Computed values

Q: What does PBEsol give for spinel Hf₃N₄?
A: The theoretical band gap is 0.8 eV.
When Hf3N4 (I-43d) is measured, the band gap is 1.8 eV (at an unstated temperature, by x-ray absorption and emission).

Q: What does PBEsol give for GaIn₂As₃ (112̄0) (space group P3m1) (4.2 Å thick)?
A: The theoretical band gap is 1.5 eV.

Task: estimate the HSE06@PBE result for ordered Ge₀.₅Si₀.₅O₂ (space group Cmmm).
Answer: theoretical band gap 4.9 eV

Q: What does PBE give for B1 ZnO?
A: The theoretical band gap is 0.9 eV.
Experiment gives ZnO (P63mc) a band gap of 3.4 eV.

Task: estimate the LDA result for the (110) surface of K2Se3 (space group Cmc21) (17.9 Å film).
Answer: theoretical band gap 0.8 eV

Q: What does HSE06 give for Te₂GeO₆ (space group P2₁/c)?
A: The theoretical band gap is 5.1 eV.

Task: estimate the HSE06@PBE result for GaIn₂P₃ (100) (space group Imm2) (4.0 Å thick).
Answer: theoretical band gap 2.5 eV

Task: estimate the PBEsol result for a sheet of ZnSiS3 (space group R3m) (3 layers).
Answer: theoretical band gap 0.0 eV

Q: What does PBE give for AlGaScN₃ (112̄0) (space group P3m1) (4.8 Å thick)?
A: The theoretical band gap is 1.4 eV.

Q: What does LDA (VWN) give for a 2D sheet of TiHfS₂Se₂ (space group Cm) (2 layers thick)?
A: The theoretical band gap is 0.0 eV.

Q: What does HSE06 give for Sc₂Ge₂Se₅ (space group P3̄m1)?
A: The theoretical band gap is 1.2 eV.

Task: estimate the HSE06@PBE result for SnCs₂I₆ double perovskite (111) (13.9 Å thick).
Answer: theoretical band gap 1.2 eV

Q: What does LDA give for a 2D sheet of 2H-WTe₂ (4 layers thick)?
A: The theoretical band gap is 0.8 eV.
Experiment gives WTe2 (Pmn21) a band gap of 0.07 eV (nanostructure, 1 layer, micro-focus laser ARPES at 30-40 K).

Task: estimate the HSE06@PBE result for δ-GaSe (space group P63mc).
Answer: theoretical band gap 1.7 eV
In the lab, GaSe (P63mc) shows a band gap of 3.5 eV (film, 1 layer, 77 K, scanning tunnelling spectroscopy).

Q: What does HSE06 give for β-quartz SiO₂?
A: The theoretical band gap is 7.4 eV.
In experiments on SiO2 (phase not stated), the band gap is 9.0 eV (indirect).

Task: estimate the PBEsol+D3(BJ) result for a sheet of Sn3S5Se (space group Cm) (1 layer).
Answer: theoretical band gap 1.1 eV

Task: estimate the PBEsol result for ordered Ga₀.₂Al₀.₈P (100) (space group I4̄) (17.4 Å thick).
Answer: theoretical band gap 0.9 eV

Q: What does PBE give for β-Sn₃N₄?
A: The theoretical band gap is 0.2 eV.
In experiments on Sn3N4 (γ, spinel, Fd-3m), the band gap is 1.55 eV.

Task: estimate the PBE result for ordered Hf₀.₅Zr₀.₅N (101̄0) (space group R3̄m) (5.5 Å thick).
Answer: theoretical band gap 0.0 eV

Q: What does HSE06@PBE give for Cd₃Zn₂MgO₆ (space group Cm)?
A: The theoretical band gap is 2.0 eV.

Q: What does HSE03 give for SnSb₂Te₄ (space group R3̄m)?
A: The theoretical band gap is 0.3 eV.

Task: estimate the HSE03 result for Ge (001) (slab thickness 13.0 Å, H-passivated).
Answer: theoretical band gap 1.2 eV

Q: What does HSE06@PBE give for InGaAl4B2P8 (space group Pm)?
A: The theoretical band gap is 1.4 eV.

Q: What does HSE03 give for wurtzite CdTe (101̄0) (15.9 Å thick)?
A: The theoretical band gap is 1.8 eV.
In experiments on CdTe (P63mc), the band gap is 1.47 eV (film, UV-Vis absorption).